Simulation summary

BaBiS2Br (space group I4mm, No. 107) by SevenNet-l3i5 (machine-learned potential) (remark: doubtful: it relaxed to a cell whose proportions differ from the given one's by over 8%; without LO-TO splitting) => top zone-centre optical mode 227 cm⁻¹
magnesium dititanate (space group Cmc21, No. 36) by DFT-r2SCAN => computed bandgap 3.35 eV [measured: MgTi2O5 (pseudobrookite, Cmcm): band gap 3.4 eV]
AlB2-type tantalum diboride by WC => mean atomic volume 9.1 Å3/atom [measured: volume 8.93 Å³/atom (diffraction)]
tin (space group Fd-3m, No. 227), at a pressure of 8 GPa by DFT-PBE => compression modulus 72 GPa [measured: Sn (Fd-3m) at ambient pressure: bulk modulus 42.5 GPa (semiconducting form)]
rock-salt LaS (space group Fm-3m) by PET-OMAD-S (machine-learned potential) => mean atomic volume 24.7 Å3/atom [measured: volume 24.24 Å³/atom (diffraction)]
1T-tin diselenide, uniaxial strain ε = +0.5% along [1-100] by GW (G₀W₀@PBE) => computed smallest valence-to-conduction band gap at the same k-point 1.274 eV [measured: unstrained SnSe2 (CdI2 type (C6), P-3m1): smallest direct gap 1.62 eV (direct transition, optical absorption)]
CSi3O8 (space group C2/m, No. 12) by revTPSS => formation energy -1.82 eV/atom
Al3BAs4 (space group P-43m) by r2SCAN+D4 => compression modulus 87 GPa